Computed values

At the DFT-PBE level, Nb2CuCo (P4/mmm) (-1% uniaxial strain along [110]) shows an electronic DOS in a window of about ±0.4 eV centered on the Fermi energy of 0.964 states/eV per atom, a maximum local spin moment of 0.699 μ_B, a strain energy E_s of 0.165 meV/atom and a tension-positive uniaxial stress of -0.336 GPa.

At the MACE-MPA-0 (machine-learned potential) level, rhombohedral ordered Sc₀.₇₅In₀.₂₅N (#166) shows a volume per atom of 11.9 Å³/atom.

At the DFT-r2SCAN level, high quartz (silicon(IV) oxide) ([11̄00] axis strained uniaxially by +1.5%) shows a strain energy E_s of 1.276 meV/atom and a tension-positive uniaxial stress of 2.068 GPa.

According to DFT (LDA), 1T-TiSe2 (P-3m1) (+1.6% biaxial strain in the (0001) plane) has a lowest optical phonon frequency at Γ (imaginary shown as negative) of 142.4 cm-1.

According to PBE+D3(BJ), trigonal In₂SSe₂ (#164) (-2% biaxial strain parallel to (0001)) has a volume per atom of 23.9 Å³/atom.

According to AM05, rhombohedral AlGa₆P₃As₄ (#160) (+3% uniaxial deformation along [112̄0], cell otherwise fixed) has a theoretical minimum direct band gap of 0.784 eV.

At the Stillinger-Weber (force field) level, zinc-blende ZnS (#216) (+1.6% biaxial strain parallel to (001)) shows a volume per atom of 20.0 Å³/atom. In experiments on unstrained ZnS (F-43m), the volume is 19.09 Å³/atom (diffraction).

According to DFT-r2SCAN, tetragonal Mn-Fe-Pt compound MnFePt₆ (#123) (+1.5% biaxial strain parallel to (100)) has a net spin moment of 1.17 μ_B/atom.

At the PET-OMat-S (machine-learned potential) level, monoclinic hafnium titanium nickel silicide HfTi₂NiSi₄ (#6) (+1.5% biaxial strain parallel to (100)) shows a strain energy E_s of 3.705 meV/atom and an average in-plane stress (tensile positive) of 2.572 GPa.

According to DFT-r2SCAN, RbCdCl3 (P63mc) (on the lattice of RbCdBr3) (remark: doubtful: the cells may differ in a second way, such as a distortion that only some of them made, so their differences needn't come from the stated change) has a hole effective mass m_h* harmonically averaged over directions of 1.793 m_0.

According to rSCAN, trigonal copper indium scandium oxide Cu₂InScO₄ (#164) (lattice fixed to that of Cu₂InAlO₄) has a theoretical bandgap energy of 1.28 eV.

According to MACE-MPA-0 (machine-learned potential), trigonal hafnium zirconium titanium sulfide HfZrTiS₆ (#156) has a stiffness matrix element C44 of 26.96 GPa, a Hill-averaged Poisson ratio of 0.262, an isotropic aggregate V_P of 5.568 km s⁻¹, a transverse sound velocity v_t of the polycrystalline aggregate of 3.162 km s⁻¹ and a Θ_D (elastic) of 401.9 K.

According to DFT-PBEsol, TiNi2Sb (P63/mmc) has a mass density of 8.326 g/cm3, an average distance from each atom to its closest neighbor of 2.502 Å, a unit-cell edge length a of 4.127 Å, a cell parameter along the c axis of 7.762 Å and a mean Ti-site bond distance (CN = 14) of 2.844 Å.

At the DFT-r2SCAN level, monoclinic Nb₂TaAsO₁₀ (#6) ([010] axis strained uniaxially by -3%) shows a unit-cell edge length a of 3.925 Å, a b of 3.654 Å, a cell parameter along the c axis of 12.82 Å, a mass density of 5.436 g/cm3, an average distance from each atom to its closest neighbor of 1.821 Å and a shortest As nearest-neighbour distance of 1.654 Å.

At the DFT-PBEsol level, trigonal ordered Ga₀.₅Al₀.₅N (#156) shows a stiffness matrix element C33 of 382.6 GPa, a stiffness matrix element C44 of 97.52 GPa, a Hill-averaged Poisson ratio of 0.259, a Vickers hardness (empirical model) of 17.05 GPa, an isotropic aggregate V_P of 8.551 km s⁻¹ and a transverse sound velocity v_t of the polycrystalline aggregate of 4.880 km s⁻¹.

According to DFT-PBE, trigonal calcium aluminum silicide CaAl₂Si₂ (#164) (+3% biaxial (0001) strain at constant perpendicular cell length) has a theoretical bandgap energy of 0.00 eV. In the lab, unstrained CaAl2Si2 (CaAl2Si2 type, P-3m1) shows a band gap of 0 eV (a metal, no gap).

At the DFT-PBEsol level, MgHgZn6S8 (P3m1) shows an enthalpy of formation of -0.79 eV atom⁻¹.

At the DFT-r2SCAN level, Cu3Au-type Ir₃Ta (remark: without LO-TO splitting) shows a top zone-centre optical mode of 179 cm-1.

At the DFT-PBEsol level, ZrCo2 (Fd-3m) shows a lowest optical phonon frequency at Γ (imaginary shown as negative) of 106.0 cm-1.

At the TPSS level, L12 PtNi₃ (#221) shows an enthalpy of formation of -0.06 eV atom⁻¹.

At the PBE+D3(BJ) level, monoclinic ordered Sn₀.₅Ge₀.₅SSe (#6) shows a Hill-averaged shear modulus G_H of 21.93 GPa, a polycrystalline Young's modulus (Hill) of 54.99 GPa and a Hill-averaged Poisson ratio of 0.254.

At the DFT-PBEsol level, monoclinic MoSeO₄ (#10) (under an applied pressure of 2.5 GPa) shows a volume per atom of 11.3 Å³/atom.

According to DFT (LDA), monoclinic NiCoGeSi (#6) has an electronic DOS in a window of about ±0.2 eV centered on the Fermi energy of 0.369 states/eV per atom.

At the MACE-MPA-0 (machine-learned potential) level, tetragonal scandium orthotantalate (#115) (remark: without LO-TO splitting) shows a top zone-centre optical mode of 647 cm-1.